| formula | symmetry | case | method | remark | result | experiment |
|---|---|---|---|---|---|---|
| Ga₅AlP₆ | P3m1, trigonal | - | GFN1-xTB (tight binding) | - | volume per atom 22.3 Å³/atom | - |
| In4GaSc3N8 | P3m1 | - | r2SCAN meta-GGA | - | volume per atom 14.7 Å³/atom | - |
| La3Y3TaNbO14 | P1 | -1.6% biaxial strain in the (001) plane | DFT (PBEsol) | - | longest O bond length in the first coordination shell 2.436 Å; out-of-plane strain ε⊥ for the (001) orientation 1.000 % | - |
| wurtzite copper iodide | - | - | DFT (PBE) | - | calculated Eg^dir 1.138 eV | CuI (F-43m): band gap 3.0 eV |
| gamma-TaNO | - | uniaxially strained by +1.6% along [001] | DFT (PBEsol) | - | strain energy 2.943 meV/atom; stress along the uniaxial loading direction (positive for tension) 4.556 GPa | - |
| AlBNSb | Cm, monoclinic | uniaxially strained by -2.25% along [010] | SevenNet-0 (machine-learned potential) | - | volume per atom 16.2 Å³/atom | - |
| MgCdZnS₃ | P3m1, trigonal | +2.4% equibiaxial strain in (0001), other strain components zero | DFT (PBE) | - | orientationally averaged effective hole mass (harmonic average) 0.506 m₀; strain energy 9.781 meV/atom; half-trace of the in-plane stress tensor (compression negative) 2.898 GPa | - |
| WS₂ (tungsten disulfide) | - | two-dimensional (2D) nanosheet | PBE0@PBE | - | calculated Eg^dir 3.131 eV | - |
| GeS (germanium monosulfide) | Cmcm, orthorhombic | - | rev-vdW-DF2 | - | volume per atom 20.2 Å³/atom | GeS (Pnma): volume 20.48 Å³/atom (diffraction) |
| tetradymite-type Sb₂SeTe₂ | - | +2% equibiaxial strain in (0001), other strain components zero | SevenNet-l3i5+D3(BJ) (machine-learned potential) | without LO-TO splitting | highest Γ-point phonon frequency 175 cm⁻¹ | unstrained Sb2SeTe2 (rhombohedral tetradymite-type, R-3m): highest zone-centre phonon 168 cm⁻¹ (300 K, polarised micro-Raman) |
| TaMoS₄ | - | two-dimensional (2D) nanosheet, ε_biax = +1.5% in plane | DFT (PBE) | - | mean nearest-neighbour distance 2.448 Å; separation of the outermost nuclei along the surface normal 3.092 Å; min. Mo–1NN distance 2.444 Å; longest Mo bond length in the first coordination shell 2.445 Å | - |
| cubic cadmium selenide | F4̄3m, cubic | uniaxially strained by -1% along [110] | DFT-LDA | - | mass per unit volume 5.854 g/cm3; mean nearest-neighbour distance 2.602 Å; min. Se–1NN distance 2.602 Å; longest Se bond length in the first coordination shell 2.604 Å; avg. transverse strain εT 0.361 % | unstrained CdSe (zinc blende, F-43m): density 5.66 g/cm³ |
| BaPb₇Zn₄S₁₂ | Pm, monoclinic | - | HSE06@PBE | - | calculated band gap 1.94 eV | - |
| K₄SnS₄ | P4̄3m, cubic | +1.5% biaxial strain parallel to (001) | DFT (PBE) | - | strain energy 1.222 meV/atom; half-trace of the in-plane stress tensor (compression negative) 0.436 GPa | - |
| Sc₂InN₃ | C2/m, monoclinic | - | DFT (PBEsol) | - | min. N–1NN distance 2.193 Å; longest N bond length in the first coordination shell 2.326 Å | - |
| EuMn₂P₂ | P3̄m1, trigonal | - | WC | - | total magnetic moment per atom 2.07 μB/atom | - |
| Hf₂Si₄C₅ | R3̄m, rhombohedral | - | rev-vdW-DF2 | - | DOS within ~0.4 eV of EF 0.195 states/eV per atom | - |
| Pb₂NbZrO₆ | P4/mmm, tetragonal | - | revTPSS | - | calculated band gap 0.00 eV | - |
| LiBeP | P4/nmm, tetragonal | +0.5% biaxial strain parallel to (001) | GW (G0W0 from LDA) | - | calculated Eg^dir 2.462 eV | - |
| Mn2FeCo3Ni6 | Pmm2 | +1.6% biaxial strain in the (001) plane | r2SCAN meta-GGA | - | DOS within ~0.4 eV of EF 0.676 states/eV per atom; spin polarisation of the electronic states near the Fermi level -52.29 %; largest atomic spin magnetic moment 3.552 μB | - |
| GaAl₂As₃ | P3m1, trigonal | -2% biaxial strain parallel to (112̄0) | r2SCAN meta-GGA | - | volume per atom 22.2 Å³/atom | - |
| VCoSi | Pnma | +0.5% biaxial strain in the (001) plane | DFT (PBE) | - | DOS within ~0.4 eV of EF 0.796 states/eV per atom; strain energy 0.645 meV/atom; half-trace of the in-plane stress tensor (compression negative) 1.788 GPa | - |
| alpha-quartz silica | P3₂21, trigonal | +1.5% equibiaxial strain in (112̄0), other strain components zero | PET-MAD-S 1.6 (machine-learned potential) | - | strain energy 1.943 meV/atom; half-trace of the in-plane stress tensor (compression negative) 1.622 GPa | - |
| Zr₂CP | P4/mmm, tetragonal | - | DFT-LDA | - | volume per atom 15.2 Å³/atom | - |
| K2MgNi4Ge3 | I4/mmm | - | DFT (PBE) | - | volume per atom 19.7 Å³/atom | - |
| KCaCO₃F | P6̄m2, hexagonal | +1% biaxial strain parallel to (0001) | vdW-DF-cx | doubtful | orientationally averaged effective hole mass (harmonic average) 1.488 m₀ | - |
| body-centered cubic platinum | - | - | DFT (PBE) | - | mass per unit volume 20.51 g/cm3; mean nearest-neighbour distance 2.738 Å; a 3.161 Å; closest interatomic contact involving platinum 2.738 Å | Pt (fcc, Fm-3m): density 21.4 g/cm³ (293 K) |
| Ga2Al2PAs3 | P-4m2 | -0.5% biaxial strain in the (001) plane | DFT (PBEsol) | - | calculated band gap 1.10 eV | - |
| GeSi₂N₄ | Pm, monoclinic | -1.2% biaxial strain parallel to (100) | DFT (PBEsol) | - | calculated band gap 4.11 eV | - |
| CrAsS₄ | - | two-dimensional (2D) nanosheet, ε_biax = +0.75% in plane | r2SCAN meta-GGA | not the ground state | total magnetic moment per atom 0.50 μB/atom | - |
| Rb₂PdAgF₆ | I4/mmm, tetragonal | -3% axial strain along [001] at fixed cross-section | PET-MAD-S 1.6 (machine-learned potential) | - | strain energy 5.613 meV/atom; stress along the uniaxial loading direction (positive for tension) -3.969 GPa | - |
| In₄SbBi₃ | P4mm, tetragonal | - | PET-OMAD-S (machine-learned potential) | - | volume per atom 28.7 Å³/atom | - |